DFT results

Ti3Pd4In2(0001) surface (space group P-3m1), t_film = 8.5 Å / DFT (r2SCAN) / theoretical E_g 0.00 eV
Ga3B15P17O (space group P31m) / BEEF-vdW / N(E) within ~0.4 eV of E_F 0.069 states/eV per atom
Pt2PdGe4(10-11) surface (space group R-3m), t_film = 10.2 Å / DFT (PBEsol) / N(E) within ~0.2 eV of E_F 0.464 states/eV per atom
Mg3ZnSn2O8 (space group Imm2), neutral missing oxygen atom (next to 2 Mg, 1 Sn and 1 Zn), supercell of 28 atoms / DFT-LDA / theoretical largest gap near E_F 1.131 eV / theoretical energy of the lowest unoccupied state relative to the highest occupied state 1.131 eV
CaPd2Sn(10-10) surface (space group P6_3/mmc), t_film = 11.8 Å / r2SCAN+D3(BJ)-ATM / N(E) within ~0.2 eV of E_F 0.528 states/eV per atom
LaYNi2Ge4(110) surface (space group Amm2), t_film = 7.4 Å / r2SCAN+rVV10 / vacuum work function 3.86 eV
HfZr3O8 (space group I-42m), tantalum incorporated on the zirconium sublattice (site 2 of 2), substituted fraction x = 1/12 / DFT (PBEsol) / substitution energy E_sub 3.41 eV
Ni2AgAl3 (space group P3m1) / DFT (r2SCAN) / formation energy -0.17 eV/atom
Sr3Cu2O5 (space group Immm) / DFT (PBEsol) / V/N 13.7 Å3/atom
kesterite copper zinc germanium sulfide, molybdenum incorporated on the zinc sublattice, substituted fraction x = 1/4 / PET-OMat-S (machine-learned potential) / substitution energy E_sub 2.36 eV
Cd4FeOSe4 (space group I-4), neutral hydrogen interstitial, 30-site supercell, all Δμ = 0 relative to the elemental phases / DFT-LDA (remark: doubtful: it includes the strain energy of another functional's geometry) / ΔE_f 0.09 eV
Sn3Ge7 (space group I-4m2) / BEEF-vdW / N(E) within ~0.4 eV of E_F 0.108 states/eV per atom
BaAg2(11-20) surface (space group P6/mmm), t_film = 12.0 Å / optB88-vdW / vacuum work function 3.23 eV
sodium peroxide(110) surface (space group Cmce), t_film = 4.3 Å / DFT (r2SCAN) / valence band maximum below the vacuum level 3.32 eV
Hf4Fe(100) surface (space group I4/m), t_film = 7.7 Å / DFT-LDA / N(E) within ~0.2 eV of E_F 1.301 states/eV per atom / largest on-site spin moment 0.002 μ_B
MgLa2Zn3In4 (space group C222), cadmium incorporated on the indium sublattice (site 2 of 3), substituted fraction x = 1/12 / PET-OMAD-S (machine-learned potential) / substitution energy E_sub 0.10 eV
TiNb3C2N2 (space group I4/mmm) / DFT (r2SCAN) / lattice parameter a 4.410 Å / unit-cell parameter c 8.814 Å / theoretical density 7.336 g/cm^3 / ⟨d_NN⟩ 2.184 Å / shortest nearest-neighbor distance 2.151 Å
BaInSb(001) surface (space group Pnma), t_film = 9.9 Å / mBEEF (remark: doubtful) / vacuum work function 3.61 eV
Nb8Au(100) surface (space group I4/mmm), t_film = 14.5 Å / DFT (r2SCAN) / γ_surf 2.91 J/m²
half-Heusler TiPtGe (space group F-43m), chromium incorporated on the germanium sublattice, substituted fraction x = 1/8 / DFT (r2SCAN) / lattice parameter a 5.965 Å / mean distance between the dopant and its 4 nearest neighbours 2.575 Å / ΔV_atom/V_atom 0.907 %
Sr2Cu2ScAlN2 (space group Imma) / SOGGA11 (remark: doubtful: it includes the strain energy of another functional's geometry) / formation energy -0.34 eV/atom
NaLiMnIBr3 (space group P1) / DFT (PBEsol) / net spin moment 0.71 Bohr magnetons per atom
TiMnIrZn (space group F-43m) / hybrid DFT (HSE06) / net spin moment 1.00 Bohr magnetons per atom
LaAg2SnGe(100) surface (space group I4mm), t_film = 4.4 Å / DFT (r2SCAN) / N(E) within ~0.2 eV of E_F 0.314 states/eV per atom
LaPdAgSn2 (space group P4/nmm), neutral missing palladium atom, supercell of 30 atoms / DFT (r2SCAN) / N(E) within ~0.4 eV of E_F 0.426 states/eV per atom
TaSnSe2(11-20) surface (space group P-6m2), t_film = 6.8 Å / DFT (PBEsol) / N(E) within ~0.2 eV of E_F 0.284 states/eV per atom
clinoenstatite-type magnesium metagermanate, molybdenum incorporated on the magnesium sublattice (site 2 of 2), doped with 8.33% molybdenum / r2SCANh (remark: doubtful: the moment doesn't fit the electron count, so bands are partly filled on this k-mesh) / theoretical largest gap near E_F 1.856 eV / theoretical energy of the lowest unoccupied state relative to the highest occupied state 0.000 eV / M_tot per cell 2.5 μ_B / largest on-site spin moment 1.916 μ_B [observed: undoped MgGeO3 (Pbca): optical gap 5.68 eV (polycrystal, 295 K, diffuse reflectance)]
α-Na2Cr2O7 (space group P-1), Cl substituting for O (site 1 of 7), 1 in 28 / DFT-LDA / M_tot per cell 1 μ_B / largest on-site spin moment 0.904 μ_B
ZrBrCl, selenium incorporated on the chlorine sublattice in a sheet, doped with 12.5% selenium / hybrid DFT (HSE06) (remark: doubtful) / EA 3.95 eV
WMo2AlN4 (space group P3m1), neutral missing nitrogen atom (next to 1 Mo and 3 W), supercell of 32 atoms / hybrid DFT (HSE06) / N(E) within ~0.4 eV of E_F 0.326 states/eV per atom
CaAg4Al8Si (space group P4mm), neutral silicon antisite on the silver site (site 4 of 4), supercell of 28 atoms / SG4 / N(E) within ~0.4 eV of E_F 0.293 states/eV per atom
L10 VIr (space group P4/mmm), zinc incorporated on the iridium sublattice, substituted fraction x = 1/16 / hybrid DFT (HSE06) (remark: doubtful: the cells may differ in a second way, such as a distortion that only some of them made, so their differences needn't come from the stated change) / N(E) within ~0.4 eV of E_F 0.552 states/eV per atom